{"compound": "Zr4Al3C6", "space_group": "P63/mmc", "method": "MACE-MPA-0 (machine-learned potential)", "volume [Å³/atom]": 12.4}
{"compound": "CdZrO2Br2", "space_group": "P4mm", "system": "at 2 GPa", "method": "r2SCAN+rVV10", "volume [Å³/atom]": 18.0}
{"compound": "Pb2CGe", "space_group": "Pmn21", "method": "r²SCAN", "volume [Å³/atom]": 24.7}
{"compound": "ScZr2C3", "space_group": "I4/mmm", "system": "+3% biaxial strain in the (110) plane", "method": "LDA", "volume [Å³/atom]": 12.9}
{"compound": "ordered PtNiGa1.5Al1.5", "space_group": "Pm", "system": "+3% biaxial strain in the (001) plane", "method": "PBE", "volume [Å³/atom]": 15.9}
{"compound": "HfV2H4", "space_group": "I41/a", "method": "PBE", "volume [Å³/atom]": 8.2}
{"compound": "SnSiO4", "space_group": "Pnc2", "method": "MACE-MPA-0 (machine-learned potential)", "volume [Å³/atom]": 10.2}
{"compound": "ordered Mg0.5Zn0.5GeO3", "space_group": "R3", "system": "-1.6% uniaxial strain along [11-20]", "method": "PBE+D3(BJ)", "volume [Å³/atom]": 10.1}
{"compound": "AsSbSe2Te", "space_group": "P2/m", "method": "r2SCAN+D3(BJ)", "volume [Å³/atom]": 26.7}
{"compound": "ordered AgTa0.5Nb0.5O3", "space_group": "C2", "method": "SevenNet-l3i5 (machine-learned potential)", "volume [Å³/atom]": 16.9}
{"compound": "Pb2SeTe", "space_group": "R-3m", "system": "-1% biaxial strain in the (0001) plane", "method": "PET-MAD-S 1.6 (machine-learned potential)", "volume [Å³/atom]": 32.1}
{"compound": "Nb2CN", "space_group": "P4/mmm", "method": "r²SCAN", "volume [Å³/atom]": 11.0}
{"compound": "B2S2Te", "space_group": "I41md", "system": "-2.4% uniaxial strain along [110]", "method": "PET-MAD-S 1.6 (machine-learned potential)", "volume [Å³/atom]": 16.8}
{"compound": "Li4SbTaO6", "space_group": "C2", "method": "PBE", "volume [Å³/atom]": 11.0}
{"compound": "AuAg7InSb", "space_group": "Pm", "method": "PBEsol", "volume [Å³/atom]": 18.7}
{"compound": "Ag3P", "space_group": "Pmm2", "method": "r²SCAN", "volume [Å³/atom]": 17.1}
{"compound": "Cd8Se3Te5", "space_group": "Pm", "system": "-2.4% uniaxial strain along [010]", "method": "r²SCAN", "volume [Å³/atom]": 32.5}
{"compound": "HfZrMo4", "space_group": "F-43m", "system": "at 10 GPa", "method": "MACE-MPA-0 (machine-learned potential)", "volume [Å³/atom]": 17.3}
{"compound": "ordered Ga0.5Al0.5Bi", "space_group": "R3m", "method": "PBE+rVV10L", "volume [Å³/atom]": 32.8}
{"compound": "ordered Sn0.625Ge0.375O", "space_group": "Imm2", "system": "+1.5% biaxial strain in the (001) plane", "method": "rVV10", "volume [Å³/atom]": 17.7}
{"compound": "AgAu2", "space_group": "Immm", "system": "-4.5% biaxial strain in the (001) plane", "method": "EAM (force field)", "volume [Å³/atom]": 16.6}
{"compound": "Ga2BC2", "space_group": "I4/mmm", "method": "MACE-MPA-0 (machine-learned potential)", "volume [Å³/atom]": 11.2}
{"compound": "ordered MgS0.25Se0.25Te0.5", "space_group": "Pm", "system": "Pm order with 46% unlike pairs", "method": "PET-OMAD-S (machine-learned potential)", "volume [Å³/atom]": 28.5}
{"compound": "MgSiO3", "space_group": "Imm2", "system": "started as Cm", "method": "MS2", "volume [Å³/atom]": 8.6, "measured": "MgSiO3 (Pbca): volume = 10.43 Å³/atom (diffraction)"}